DFT results

We ran DFT-PBE on CHf3N3Zr (R3m) and found that its unit-cell parameter a is 3.244 Å, its unit-cell edge length c is 31.80 Å, its crystallographic density Dx is 11.70 g/cm³, its ⟨dNN⟩ is 2.281 Å and its minimum distance between any two atoms is 2.252 Å.

We ran LAK on an atomically thin sheet of SbScSnTe4 (remark: doubtful) and found that its ionization potential (IP) is 4.1 eV.

When neutral antisite Mg on the Si sublattice in HfMg2O6Si (R3) (40-atom supercell) is calculated with DFT-PBE (remark: doubtful: a missing or small moment may come from starting with too little spin, or none), the total magnetization of the cell is 0.000 Bohr magnetons and the largest single-site spin moment (m_max) is 0.000 Bohr magnetons.

We ran DFT-PBE on α-calcium pentafluoroaluminate and found that its unit-cell parameter a is 8.805 Å, its b is 6.402 Å and its unit-cell edge length c is 7.432 Å. Measurements on CaAlF5 (C2/c) find a = 8.712, b = 6.317, c = 7.349 Å (room-temperature structure refinement, on the paper's own axes).

When In4GaSb5 (I-4) is calculated with DFT-PBE, the calculated energy separation between the highest filled and lowest empty states is 0.000 eV.

When the (10-10) facet of CrSb2Ti (P-3m1) (10.5 Å slab) is calculated with DFT-PBEsol, the specific surface energy is 1.3 J/m².

We ran SevenNet-l3i5 (machine-learned potential) on rhombohedral lanthanum aluminium oxide and found that its formation energy from the elements is -3.3 eV per atom. As measured, it has a formation enthalpy of -3588 kJ/mol for La2Al2O6, or -3.7185 eV/atom (298 K).

We ran DFT (LDA) on CrGe2Mn (Fm-3m) and found that its net spin moment is 0.6 μ_B/atom.

When the (111) surface of AuCu3-type YSn3 (Pm-3m) (10.7 Å film) is calculated with PET-MAD-S 1.6 (machine-learned potential), the specific surface energy is 0.5 J/m².

We ran MACE-MPA-0 (machine-learned potential) on the (100) facet of AlGa2Li3O6 (C2/m) (4.3 Å slab) and found that its specific surface energy is 1.5 J/m².

We ran rev-vdW-DF2 on a slab cut parallel to the (001) plane of lead monosulfide (PbS) (with a thickness of about 12 Å) and found that its ionization potential (IP) is 4.3 eV.

When the (11-20) facet of AuBiCuSn (P3m1) (4.4 Å slab) is calculated with DFT-PBE, the N(E) within ~0.2 eV of EF is 0.356 states/eV per atom.

When the (10-10) facet of B4 magnesium monoxide (5.7 Å slab) is calculated with DFT-PBEsol, the ⟨dNN⟩ is 1.898 Å, the vertical distance between the film's topmost and bottommost nuclei is 3.671 Å and the minimum distance between any two atoms is 1.886 Å.

We ran DFT (r2SCAN) on a neutral Na vacancy in CdNaSb (Pnma) (24-atom supercell) and found that its average nearest-neighbor outward relaxation at the defect site is -0.032 Å and its greatest distance moved by any host atom is 0.104 Å.

We ran DFT-PBE on WVC2 (Pmm2) and found that its N(E) within ~0.4 eV of EF is 0.642 states/eV per atom, its isotropic shear modulus μ (Hill approximation) is 190.4 GPa, its Hill-averaged Young's modulus is 477.4 GPa and its ν_VRH is 0.254.

We ran DFT-PBEsol on an atomically thin sheet of Ga2SeTe and found that its calculated band gap Eg is 1.2 eV.